Simulation summary

In the lab, Al0.5In0.5P (alloy, F-43m) shows a smallest direct gap of 2.69 eV (film, 5 K). DFT-PBE gives the (11-20) surface of CuPt-type AlInP₂ (8.1 Å film) a calculated min. direct gap of 1.751 eV.

HSE06@PBE gives the (010) surface of γ-O₇Si₂Y₂ (16.2 Å film) a calculated min. direct gap of 5.967 eV.

As measured, bulk CuCl (F-43m) has a band gap of 3.4 eV. PBE+D3(BJ) gives the (11-20) surface of wurtzite CuCl (P63mc) (5.6 Å film) a calculated min. direct gap of 2.124 eV.

HSE03 predicts that a film with its surfaces parallel to the (0001) planes of MgO₃Ti (about 9 Å thick, with Sr for the outermost Mg) has a calculated min. direct gap of 3.261 eV.

rev-vdW-DF2 gives a sheet of W2S3Se (Pmc21) (2 layers) a calculated min. direct gap of 1.412 eV.

Experimentally, bulk MgTe (F-43m) has a band gap of 3.5 eV (quoted in the Experimental column of Table 1). HSEsol predicts that the (10-10) surface of NiAs-type MgTe (P63/mmc) (14.7 Å film) has a calculated min. direct gap of 2.185 eV.

GLLB-SC gives cubic F₂Sr a calculated min. direct gap of 12.90 eV.

DFT (LDA) gives a sheet of Mo2SSe3 (Pmn21) (1 layer) a calculated min. direct gap of 1.517 eV.

WC predicts that a (001) film of Rb2CaH4 (about 15 Å thick, with Br for the outermost H) has a calculated min. direct gap of 3.715 eV.

HSEsol gives the (100) surface of RbCuTe (P4/nmm) (7.1 Å film) a calculated min. direct gap of 1.728 eV.

PBEsol+D3 gives the (100) surface of Ag₂AlAs₂GaI₂ (C2) (6.1 Å film) a calculated min. direct gap of 1.512 eV.

As measured, MgO2Zn (alloy, P63mc) has a band gap of 4.5 eV (film). DFT-PBEsol predicts that MgO₂Zn (P3m1) has a calculated min. direct gap of 1.692 eV.

As measured, bulk SiO2 (P42/mnm) has an optical gap of 8.75 eV (single crystal, 290 K, optical absorption threshold). HSE06@PBE gives the (001) surface of alpha-cristobalite SiO2 (P41212) (5.3 Å film) a calculated min. direct gap of 5.281 eV.

DFT-PBE gives MgCdZnO3 (Cm) a calculated min. direct gap of 0.907 eV.

HSE06@PBE gives the (010) surface of Ge₄SSnTe₄ (Cm) (8.4 Å film) a calculated min. direct gap of 1.303 eV.

As measured, bulk Bi2O3 (β, tetragonal, P-421c) has a band gap of 2.58 eV. HSE06@PBE predicts that the (0001) surface of Bi₂O₃ (R-3c) (6.9 Å film) has a calculated min. direct gap of 3.238 eV.